Simulation summary

compound & space group & case & measured & method & result \\
\hline
PS2 & C2/m & - & - & M08-HX & calculated bandgap 3.10 eV \\
Ti6IrBi & Pm-3 & - & - & GGA-PBEsol & electronic DOS in a window of about ±0.2 eV centered on the Fermi energy 1.129 states/eV per atom; Hill shear modulus 50.91 GPa; Hill-averaged Young's modulus 136.8 GPa; elastic stiffness coefficient c$_{11}$ 235.5 GPa; elastic stiffness coefficient c$_{12}$ 101.2 GPa; elastic stiffness coefficient c$_{44}$ 42.25 GPa \\
α-GeSe & Pnma & - & smallest direct gap = 1.21 eV (orthorhombic layered, 300 K, photoreflectance) & DD-RSH-CAM & calculated E$_{g}$^dir 1.311 eV \\
Sr$_{2}$WO$_{4}$ & I4/mmm & +3% biaxial strain parallel to (100) & - & r²SCAN & calculated bandgap 0.00 eV \\
Co$_{4}$Ni$_{3}$Ag & P$\bar{4}$m2 & - & - & EAM (force field) & elastic stiffness coefficient c$_{44}$ 78.60 GPa; Poisson's ratio (Voigt–Reuss–Hill average) 0.340; v$_{L}$ (polycrystal) 4.904 km/s; v$_{t}$ (polycrystal) 2.415 km/s; Debye temperature Θ$_{D}$ from the average sound velocity 352.8 K \\
CuMn2O4 & Fd-3m & spins tetrahedral & - & WC & net spin moment 0.00 μB per atom \\
Pd2AgS4 & P2/m & - & - & r²SCAN & mean first-shell distance at the Pd site 2.387 Å \\
wurtz-stannite MgCu$_{2}$SiSe$_{4}$ & - & - & - & GGA-PBEsol & reciprocal of the direction-averaged inverse hole effective mass 0.377 mₑ \\
V$_{2}$WFe$_{2}$ & R$\bar{3}$m & - & - & GGA-PBEsol & atomic volume 12.4 Å3/atom \\
CsPbSb & P6$_{3}$mc & - & - & MACE-MPA-0 (machine-learned potential) & atomic volume 44.7 Å3/atom \\
Cd$_{3}$ZnS$_{2}$Te$_{2}$ & R3m & -1% biaxial strain parallel to (0001) & - & Stillinger-Weber (force field) & atomic volume 27.4 Å3/atom \\
CeIn$_{2}$ & Cmmm & - & - & HSE & net spin moment 0.00 μB per atom \\